{"compound": "SnSiO4", "space_group": "C2", "method": "RPBE+D3", "formation energy [eV per atom]": -1.96}
{"compound": "TaNb3N4O4", "space_group": "P1", "method": "PET-OMat-S (machine-learned potential)", "energy of mixing from TaNO and NbNO in the P21/c structure [meV/atom]": 0.474}
{"compound": "TaWS4", "space_group": "Cm", "system": "freestanding sheet, N = 2 layers", "method": "PBE+D3(BJ)", "work function [eV]": 5.84}
{"compound": "KAgO2", "space_group": "Cmcm", "system": "Sr substituting for K, doped with 12.5% strontium", "method": "r2SCAN meta-GGA", "lattice constant a [Å]": 4.133, "lattice constant b [Å]": 12.01, "lattice constant c [Å]": 5.945, "mean distance from the doped site to its 6 nearest neighbours [Å]": 2.564, "change in volume per atom [%]": -1.085}
{"compound": "NiSnAs2", "space_group": "R3m", "method": "PET-OMat-S (machine-learned potential)", "lowest optical phonon at the zone centre (negative if imaginary) [cm⁻¹]": 41.46}
{"compound": "VPtSi(110) surface", "space_group": "F-43m", "system": "10.3 Å thick", "method": "DFT (PBE)", "remark": "doubtful", "mean distance to the nearest neighbour [Å]": 2.466, "distance between the film's outermost nuclei [Å]": 8.349, "shortest distance between two atoms [Å]": 2.385}
{"compound": "chalcostibite CuSbS2", "space_group": "Pnma", "lab value": "a = 6.016, b = 3.797, c = 14.499 Å (diffraction, on the paper's own axes)", "method": "DFT (PBE)", "lattice constant a [Å]": 6.134, "lattice constant b [Å]": 3.833, "lattice constant c [Å]": 14.49}
{"compound": "PdNi2(101) surface", "space_group": "I4/mmm", "system": "12.9 Å thick", "method": "DFT-LDA", "computed band gap [eV]": 0.00}
{"compound": "Fe2GaN3(010) surface", "space_group": "Imm2", "system": "18.9 Å thick", "method": "RPBE", "remark": "doubtful", "density of states within about 0.2 eV of the Fermi level [states/eV per atom]": 0.550}
{"compound": "Y2Sc3N5", "space_group": "C2/m", "method": "DFT (PBE)", "computed gap between filled and empty levels [eV]": 0.107}
{"compound": "YP(001) surface", "space_group": "Fm-3m", "system": "8.4 Å thick", "method": "DFT-LDA", "remark": "doubtful", "density of states within about 0.2 eV of the Fermi level [states/eV per atom]": 0.096}
{"compound": "Al2CO", "space_group": "P-6m2", "system": "(11-20) surface, 3.5 Å film", "method": "DFT (PBEsol)", "computed smallest direct gap [eV]": 2.459}
{"compound": "BAs", "space_group": "P63/mmc", "system": "freestanding sheet, N = 3 layers", "method": "rVV10", "cleavage energy [J/m²]": 0.38}
{"compound": "zinc blende ZnS(110) surface", "space_group": "F-43m", "system": "9.5 Å thick", "method": "Stillinger-Weber (force field)", "surface energy [J/m²]": 1.19}
{"compound": "Zr5Al2C3", "space_group": "C2/m", "system": "neutral B at an interstitial site, 30-atom host supercell", "method": "DFT (PBEsol)", "density of states within about 0.4 eV of the Fermi level [states/eV per atom]": 0.303}
{"compound": "wurtzite AlAs", "method": "DFT (PBEsol)", "lattice constant a [Å]": 4.004, "lattice constant c [Å]": 6.581}
{"compound": "WMoTe4", "space_group": "C2/m", "system": "freestanding sheet, thickness 1 layer", "method": "DFT (PBE)", "ionization energy [eV]": 4.75}
{"compound": "WSTe", "space_group": "R3m", "system": "sheet, 4 layers", "method": "DFT-LDA", "cleavage energy [J/m²]": 0.55}
{"compound": "AgTlTe", "space_group": "Pnma", "method": "HSE06@PBE", "computed band gap [eV]": 1.09}
{"compound": "VSiC2", "space_group": "P3m1", "system": "Al substituting for Si, 1 out of 9", "method": "DFT (PBE)", "density of states within about 0.4 eV of the Fermi level [states/eV per atom]": 0.510, "spin polarisation near the Fermi level [%]": 21.88, "largest spin moment on one atom [μB]": 0.580}
{"compound": "BAlSb2", "space_group": "R3m", "system": "(11-20) surface, 8.1 Å film", "method": "DFT (PBE)", "electron affinity [eV]": 4.33}
{"compound": "reidite (ZrSiO4)", "space_group": "I41/a", "system": "(101) surface, 12.9 Å film", "method": "rigid-ion Morse (force field)", "surface energy [J/m²]": 2.33}
{"compound": "CaGa4O7", "space_group": "C2/c", "system": "neutral O monovacancy (site 1 of 4), 24-atom cell, chemical potentials of the pure elements", "method": "DFT (PBE)", "formation energy [eV]": 3.82}
{"compound": "GeS", "system": "freestanding sheet", "method": "optB86b-vdW", "ionization energy [eV]": 4.63}